formula	symmetry	case	functional	remark	result	measured
ordered InP0.5As0.5	Cm, monoclinic	-	rSCAN	-	formation energy per atom -0.4 eV/atom	-
BaPtP	P2_13, cubic	in the BaPtAs lattice	GGA-PBE	-	near-Fermi-level density of states (DOS, window half-width ≈ 0.4 eV) 0.424 states/eV per atom	-
NaBiZr2O6	Pmm2, orthorhombic	-	GGA-PBEsol	doubtful	directionally averaged hole effective mass (harmonic mean) 1.775 m₀	-
Fe2Co3Au3	P4mm, tetragonal	-	PET-OMat-S (machine-learned potential)	-	lowest zone-centre optic mode frequency (negative when imaginary) 70.36 1/cm	-
anhydrous lithium hydroxide	P4/nmm, tetragonal	-	PBE+D3(BJ)	-	lowest zone-centre optic mode frequency (negative when imaginary) 289.0 1/cm; average electronic part of the relative permittivity 2.372; static refractive index n(0) averaged over directions 1.540; optical anisotropy Δn (ne − no) -0.040	refractive index 1.464
ScHfNi4	F-43m, cubic	-	GGA-PBEsol	-	density 9.581 g/cm³; mean distance to the closest neighbouring atom 2.549 Å; unit cell dimension a 6.823 Å; mean Ni-site bond distance (CN = 6) 2.412 Å	-
barium difluoride	Fm-3m, cubic	in the SrF2 lattice	GGA-PBE	-	mean distance to the closest neighbouring atom 2.539 Å; mean Ba-site bond distance (CN = 8) 2.539 Å	-
NbMoS4	Pm	-	optB88-vdW	-	near-Fermi-level density of states (DOS, window half-width ≈ 0.2 eV) 0.508 states/eV per atom	-
anatase-type zirconium(IV) oxide	-	uniaxial [001] strain of -1.5%	WC	-	average volume per atom 14 Å³ per atom	unstrained ZrO2 (P21/c): volume 11.74 Å³/atom (diffraction)
TiAlNb5Ru7	Amm2, orthorhombic	-	PET-OMAD-S (machine-learned potential)	-	average volume per atom 15 Å³ per atom	-
NaZn2Ge2	I4/mmm	+2% uniaxial strain along [001]	MACE-MPA-0 (machine-learned potential)	-	elastic strain energy 1.316 meV atom⁻¹; uniaxial tensile stress (negative in compression) 1.056 GPa	-
Li2TaNbO6	R3, rhombohedral	-	GGA-PBE	-	directionally averaged hole effective mass (harmonic mean) 2.098 m₀	-
ordered CdS0.5Se0.5	P-4m2, tetragonal	sheared by +2.4% between the [100] and [001] axes	GGA-PBEsol	-	mean distance to the closest neighbouring atom 2.552 Å; minimum first-shell distance around S 2.532 Å; distance from S to its farthest first-shell neighbor 2.534 Å	-
Ca2Cr2O5	Pbam, orthorhombic	(001) in-plane biaxial strain of +1%	HSE	not the ground state	magnetic moment per atom 0.7 μ_B/atom	-
Bi4PO4I	C2/m, monoclinic	-	LDA	doubtful: the gap is so narrow that the bands may be inverted	directionally averaged hole effective mass (harmonic mean) 0.392 m₀	-
AlInMnNi	P4/mmm, tetragonal	-	GGA-PBE	-	near-Fermi-level density of states (DOS, window half-width ≈ 0.2 eV) 0.584 states/eV per atom; spin polarization P close to the Fermi level -0.34 %; maximum local spin moment 2.781 μB	-